First-principles data

Calculations on triclinic Tl3TmU5O18 (#2) with r²SCAN yield a cell volume per atom of 16.9 Å³/atom.

Calculations on orthorhombic lithium tellurite (Li2TeO3) (#36) with r²SCAN+rVV10 yield a cell volume per atom of 12.9 Å³/atom. In experiments on Li2TeO3 (C2/m), the volume is 27.53 Å³/atom (diffraction).

Calculations on rhombohedral potassium borohydride (KBH4) (#160) with r²SCAN yield a cell volume per atom of 13.9 Å³/atom. When KBH4 (P42/nmc) is measured, the volume is 12.01 Å³/atom (diffraction).

Calculations on Hf2Ni2AlSb (P-4m2) with r²SCAN yield a cell volume per atom of 17.9 Å³/atom.

With r²SCAN, we obtain for ScGa3Al2 (P-3m1) a cell volume per atom of 16.7 Å³/atom.

With r²SCAN, we obtain for monoclinic Cs4Cu2PdS6 (#12) a cell volume per atom of 32.2 Å³/atom.

Calculations on RbRhP (P4/nmm) with optB86b-vdW yield a cell volume per atom of 28.1 Å³/atom.

With r²SCAN, we obtain for HgCd2PoSe2 (Imm2) a cell volume per atom of 32.0 Å³/atom.

Calculations on cubic Mo3Zn (#223) with r²SCAN yield a cell volume per atom of 15.0 Å³/atom.

With r²SCAN+rVV10, we obtain for monoclinic CsBiSb (#12) a cell volume per atom of 41.4 Å³/atom.

With r²SCAN, we obtain for Fe2IrPt (I4/mmm) a cell volume per atom of 13.6 Å³/atom.

With r²SCAN, we obtain for orthorhombic Li2Ge2S5 (#36) a cell volume per atom of 21.8 Å³/atom.

With r²SCAN+rVV10, we obtain for Cs2SeS (Imm2) a cell volume per atom of 44.4 Å³/atom.

With r²SCAN, we obtain for LaPdGe (Imm2) a cell volume per atom of 22.1 Å³/atom.

With r²SCAN, we obtain for HgSi6O12 (R-3) a cell volume per atom of 16.7 Å³/atom.

With r²SCAN+D4, we obtain for monoclinic GeAsS (#12) a cell volume per atom of 24.3 Å³/atom.